Crystal	Symmetry	System	Theory	Remark	Result	expt.
hexagonal NbPd3(30-31) slab	P6_3/mmc	-	r2SCAN	-	surface energy γ 1.99 J/m^2	-
Ge9Se6S2	R-3m	no spin	r²SCAN+rVV10	-	heat of formation -0.08 eV/atom	-
orthorhombic BaLaGaTaN3	Cmcm	-	r2SCAN	-	magnetization M 0.00 μB/atom	-
monoclinic PdHf18Sn5O48	C2	-	B3LYP	-	volume per atom 12.4 A^3/atom	-
tetragonal Lu2Ge2O7	P4_12_12	-	r2SCAN	-	density ρ 7.29 g/cm³; E_coh 6.12 eV/atom	-
trigonal Ag3Cd2Al3(0001) slab	P3m1	-	r2SCAN	-	surface energy γ 0.29 J/m^2	-
monoclinic CsLaTaNbO7	Cm	-	r2SCAN	-	density ρ 6.33 g/cm³; E_coh 6.70 eV/atom	-
cubic ordered Ta0.5Nb0.5Ru3	Fm-3m	-	r2SCAN	-	K0 294 GPa	-
monoclinic ordered Hf0.25Ti0.75O2	P2/c	-	HSE06	-	calculated band gap Eg 4.65 eV	-
monoclinic Bi25VO40	C2	H at an interstitial site	the study of a defect (r²SCAN, against HSE06's band edges)	-	defect formation enthalpy at mid-gap EF under the growth conditions most favourable to the defect -0.39 eV	-
trigonal YAl3Te6(11-21) slab	P-31c	-	r²SCAN+rVV10	-	surface energy γ 0.41 J/m^2	-
rhombohedral BiSbS3	R3m	-	r²SCAN+rVV10	-	K0 36 GPa	-
rhombohedral La9Ni38	R-3m	-	r2SCAN	-	volume per atom 14.5 A^3/atom	-
rhombohedral Pd2Sc2Se3	R-3m	-	r2SCAN	-	density ρ 6.50 g/cm³; ΔE vs. competing phases 199 meV/atom; E_coh 4.62 eV/atom	-
rhombohedral PtGaSi(01-18) slab	R-3m	-	r2SCAN	-	vacuum work function 4.79 eV	-
rhombohedral Ba3NiO4	R-3	-	r²SCAN+U+rVV10	-	highest magnetic moment on any atom 1.46 μB; net magnetization 0.00 T; energy advantage of parallel spin alignment over the best alternative arrangement -1 meV per magnetic atom	-
Bi2NiO4	P4/ncc	-	r²SCAN+U	-	volume per atom 14.6 A^3/atom	-
monoclinic La2CuAlO6	P2_1/c	-	r2SCAN	-	highest magnetic moment on any atom 0.81 μB; net magnetization 0.00 T; energy advantage of parallel spin alignment over the best alternative arrangement -165 meV per magnetic atom	-
Ta7O13N3	R3m	-	derived from HSE06, and from the study of self-trapping (r²SCAN, with the carrier's self-interaction removed), with any spin-orbit correction	-	calculated electron polaron level relative to the valence band maximum, with any spin-orbit correction to Eg 2.44 eV	-
orthorhombic SmTa3O9	Pmc2_1	-	r2SCAN	-	K0 136 GPa	-
tetragonal Sr2ThSi4O12(310) slab	P4/nbm	-	r2SCAN	may be polar	surface energy γ 1.42 J/m^2	-
Sr3V2O8	R-3m	-	r²SCAN+U	-	volume per atom 14.1 A^3/atom	volume = 14.10 Å³/atom (diffraction)
monoclinic Ni7Pd2B8	C2/m	-	r2SCAN	-	shear elastic modulus 95 GPa; Young modulus 254 GPa	-
orthorhombic HgBrCl	Pnma	-	r²SCAN+rVV10	-	K0 16 GPa	-